[LC-ωPBE] Ag2InAlTe4 [#82], Ga substitutional on In (Ga_In), substitution level 1/5: computed largest gap near EF = 6.452 eV, computed energy of the lowest unoccupied state relative to the highest occupied state = 6.452 eV
[HSE06] Hg3S2F2 [#199], O substitutional on F (O_F), with 12.5% oxygen (remark: doubtful: the run may have ended in a false, metastable or unconverged electronic or spin state): computed largest gap near EF = 1.615 eV, computed energy of the lowest unoccupied state relative to the highest occupied state = 0.000 eV
[DD-RSH-CAM] SrCaPI [R3m], Br substituting for I, 25% Br: computed largest gap near EF = 2.754 eV, computed energy of the lowest unoccupied state relative to the highest occupied state = 2.754 eV
[EV93] Mo2S3Te, Re substitutional on Mo (Re_Mo) (next to 4 S and 2 Te) in a sheet, substitution level 1/12: computed largest gap near EF = 1.147 eV, computed energy of the lowest unoccupied state relative to the highest occupied state = 0.000 eV
[PBEsol] Ruddlesden-Popper strontium orthotitanate, Ta substitutional on Ti (Ta_Ti), substitution level 1/9: computed largest gap near EF = 2.158 eV, computed energy of the lowest unoccupied state relative to the highest occupied state = 0.000 eV; vs measured: undoped Sr2TiO4 (I4/mmm): band gap 3.5 eV (powder, UV-Vis against BaSO4)
[DSH] zircon-type ScVO4 [I41/amd], Pb substituting for Sc, 25% Pb: computed largest gap near EF = 1.845 eV, computed energy of the lowest unoccupied state relative to the highest occupied state = 1.249 eV, net spin magnetic moment per cell = 1 Bohr magnetons, largest atomic spin magnetic moment = 0.268 Bohr magnetons; vs measured: undoped ScVO4 (I41/amd): optical gap 3.49 eV (77 K, lowest band of the luminescence excitation spectrum)
[HSE06] Ba3SiO5 (tribarium silicate) [#140], Cd substitutional on Si (Cd_Si), substitution level 1/4: computed largest gap near EF = 3.389 eV, computed energy of the lowest unoccupied state relative to the highest occupied state = 1.368 eV, net spin magnetic moment per cell = 2 Bohr magnetons, largest atomic spin magnetic moment = 0.819 Bohr magnetons
[RS-DDH] GaTaO4 [I41md]: computed largest gap near EF = 4.497 eV, computed energy of the lowest unoccupied state relative to the highest occupied state = 4.497 eV; vs measured: GaTaO4 (P2/c): band gap 4.61 eV (powder, diffuse reflectance)
[HSE06] Rb2Zn2OS2 [C2/m], neutral Zn vacancy, 28-atom cell: computed largest gap near EF = 2.287 eV, net spin magnetic moment per cell = 2 Bohr magnetons, largest atomic spin magnetic moment = 0.715 Bohr magnetons
[HSE06] Li4TeO5 [P-1], F substituting for O (site 5 of 5), 1 in 20: computed largest gap near EF = 1.988 eV, computed energy of the lowest unoccupied state relative to the highest occupied state = 1.582 eV, net spin magnetic moment per cell = 1 Bohr magnetons, largest atomic spin magnetic moment = 0.204 Bohr magnetons
[HSE06] Ba2CoGe2O7 [P-421m], neutral O vacancy (next to 1 Co and 1 Ge), 24-atom cell: computed largest gap near EF = 3.801 eV, computed energy of the lowest unoccupied state relative to the highest occupied state = 3.801 eV, net spin magnetic moment per cell = 6 Bohr magnetons, largest atomic spin magnetic moment = 2.616 Bohr magnetons
[HSE06] 3R-cuprous aluminate, Sb substitutional on Cu (Sb_Cu), substitution level 1/13: computed largest gap near EF = 1.198 eV, computed energy of the lowest unoccupied state relative to the highest occupied state = 1.161 eV, net spin magnetic moment per cell = 2 Bohr magnetons, largest atomic spin magnetic moment = 0.219 Bohr magnetons